Calculated properties

When SnZnS2 (Pm) (-1.5% biaxial strain in the (010) plane) is calculated with rev-vdW-DF2, the average volume per atom is 24 Å³ per atom.
When tetragonal BaTiO3 (P4mm) (+0.5% biaxial strain in the (001) plane) is calculated with PBEsol+U, the average volume per atom is 13 Å³ per atom. As measured, unstrained BaTiO3 (P4mm) has a volume of 12.86 Å³/atom (diffraction).